In₄AlAsP₃Sb [P1, #1] was studied in PET-OMAD-S (machine-learned potential), where its E_form equals -0.22 eV per atom. A (010) film of PdNiSi2 (about 11 Å thick (on the ordered crystal's own axes), with Ge for the outermost Si) was studied in r²SCAN, where its work function φ equals 4.70 eV. Within WC, chromium orthovanadate-III (remark: doubtful: it includes the strain energy of another functional's geometry) is found to have an E_form of -2.18 eV per atom. W₃MoSe₄Te₂S₂ [Pm, #6] was studied in PBE+D3(BJ), where its ρ equals 8.775 g cm⁻³, its nearest-neighbor distance averaged over all atoms equals 2.501 Å, its a-axis length equals 5.694 Å, its lattice constant b equals 3.298 Å, its lattice parameter c equals 12.93 Å and its conventional unit cell angle β equals 91.12 °. The (001) surface of rutile GeO2 [P42/mnm] (8.7 Å film) was studied in GGA-PBEsol (remark: doubtful: it includes the strain energy of another functional's geometry), where its E_surf equals 2.27 J/m^2. Within r²SCAN, ScAlN₂ [P4/mmm, #123] is found to have a cell volume per atom of 10.1 A^3/atom. Within r²SCAN, Ta₂NbVO₁₀ [Pm, #6] (remark: doubtful: it includes the strain energy of another functional's geometry) is found to have an enthalpy of mixing ΔH_mix from the Pmn21 end members TaVO₅ and TaNbO₅ of 3.061 meV atom⁻¹. Neutral Cu in an interstitial position (Cuᵢ) in monoclinic hafnia (24-atom cell, O-rich growth conditions) was studied in GGA-PBEsol (remark: doubtful), where its defect formation energy equals 4.47 eV. Within PET-OMAD-S (machine-learned potential), the (010) surface of CsGaSe3 [P21/c] (6.4 Å film) is found to have an E_surf of 0.10 J/m^2. Within GGA-PBE, Ge2Se3S [P1] is found to have a ρ of 3.469 g cm⁻³, a nearest-neighbor distance averaged over all atoms of 2.326 Å, an a-axis length of 7.095 Å, a lattice constant b of 7.275 Å, a lattice parameter c of 12.71 Å and an average bond length from Se to its 2 closest atoms of 2.398 Å. In substituting for Mg (next to 1 Se and 3 Te) in CdMg3SeTe3 [Pmm2] (1 in 12) was studied in GGA-PBEsol (remark: doubtful), where its ΔE_sub equals 1.93 eV. Within PBE+D3(BJ), a sheet of In2TeSe [R3m] (1 layer) is found to have an energy of cleavage of 0.31 J/m^2. Within r²SCAN, Mg₂La [I4₁/amd, #141] is found to have a cell volume per atom of 28.3 A^3/atom. When Mg2La (Fd-3m) is measured, the volume is 28.27 Å³/atom (diffraction). Within PBE+D3(BJ), I substituting for S in Hf2SSe3 [P3m1] (1 in 4) is found to have a theoretical gap between the highest occupied and lowest unoccupied levels of 0.000 eV. Within DFT-LDA, the neutral Cd vacancy (VCd) in defect chalcopyrite cadmium gallium selenide (+3% biaxial (001) strain, 35-atom supercell, elemental reference states) (remark: doubtful: it includes the strain energy of another functional's geometry) is found to have a defect formation energy of 3.13 eV. The (110) surface of MnS [Fm-3m] (6.8 Å film) was studied in GGA-PBEsol, where its density of electronic states g(E) within roughly 0.2 eV on either side of the Fermi level equals 0.747 states/eV per atom, its spin polarization near E_F equals -45.27 % and its highest spin moment of any atom equals 3.936 μ_B. Neutral In on the Al site (InAl) (site 1 of 2) in ScInAl₂N₄ [P2/m, #10] (cell size N_atoms = 32) was studied in PBE0, where its theoretical largest gap near E_F equals 3.675 eV and its theoretical gap between the highest occupied and lowest unoccupied levels equals 3.675 eV. Within GGA-PBE, chi-WCo₃(0001) (slab thickness = 6.1 Å) is found to have a theoretical VBM–CBM gap of 0.00 eV. Within r²SCAN, substitutional P on the N site (PN) in MoW₂N₃ [R32, #155] (1/12 substitution) is found to have an a-axis length of 5.023 Å, a lattice parameter c of 8.691 Å, an average nearest-neighbor distance at the 6-coordinate dopant site of 2.348 Å and a per-atom volume change ΔV/V_0 of 3.987 %. A neutral Ge self-interstitial (Geᵢ) in Mg₂TiGeO₆ [R3, #146] (pure-element reservoirs, 40-atom supercell) was studied in r²SCAN, where its defect formation energy equals 5.85 eV. A neutral Mo-on-Se antisite (next to 3 Mo) in WMoS2Se2 [P3m1] (under -1.5% of biaxial strain in the (0001) plane, 24-atom cell) was studied in r²SCAN, where its total spin moment m_s of the cell equals 2 μ_B and its highest spin moment of any atom equals 1.820 μ_B. HgZnSe₂ [P6₃mc, #186] was studied in Stillinger-Weber (force field), where its cell volume per atom equals 25.3 A^3/atom. Within PBE+D3(BJ), Sc2Sb2SeTe5 [Cm] is found to have a mean interlayer d-spacing of 10.27 Å. Within GGA-PBEsol, substitutional Se on the N site (SeN) in HfZrN₂ [P6̄m2, #187] (12.5% Se substitution) is found to have an a-axis length of 3.218 Å, a lattice parameter c of 5.592 Å, an average nearest-neighbor distance at the 6-coordinate dopant site of 2.503 Å and a per-atom volume change ΔV/V_0 of 8.568 %. IrCoGeSi(100) [P2₁, #4] (slab thickness = 13.8 Å) was studied in GGA-PBEsol, where its density of electronic states g(E) within roughly 0.2 eV on either side of the Fermi level equals 0.656 states/eV per atom. Within DFT-LDA, CuPt-ordered Ga₂PAs(112̄0) (slab thickness = 9.7 Å) is found to have an EA of 4.56 eV. Within GGA-PBE, Co₂AgCu₄ [C2/m, #12] is found to have an a-axis length of 11.41 Å, a lattice constant b of 2.607 Å, a lattice parameter c of 6.430 Å, a ρ of 9.013 g cm⁻³, a nearest-neighbor distance averaged over all atoms of 2.483 Å and a conventional unit cell angle β of 112.4 °. Within WC, a (0001) film of Gd2O3 (about 12 Å thick, with Se for the outermost O) is found to have a net spin moment of 2.80 Bohr magnetons per atom. BaSrTiSnO₆ [I4̄, #82] was studied in GGA-PBE (remark: doubtful), where its hole effective mass (harmonic mean over directions) equals 1.206 mₑ. FeNiB₂(010) [Pmn2₁, #31] (slab thickness = 10.1 Å) was studied in GGA-PBE (remark: doubtful), where its work function φ equals 4.05 eV. Within HSEsol, a nanosheet of 4H-tin(IV) sulfide [P6₃mc, #186] (N = 4 layers) (remark: doubtful) is found to have a valence band maximum below the vacuum level of 7.22 eV. Experimentally, SnS2 (P-3m1) has an ionisation energy of 6.44 eV (single crystal, 300 K, slight surface contamination, possible band bending, XPS). Within PET-OMat-S (machine-learned potential), TiHfCN(110) [P4/mmm, #123] (slab thickness = 6.8 Å) is found to have an E_surf of 1.28 J/m^2.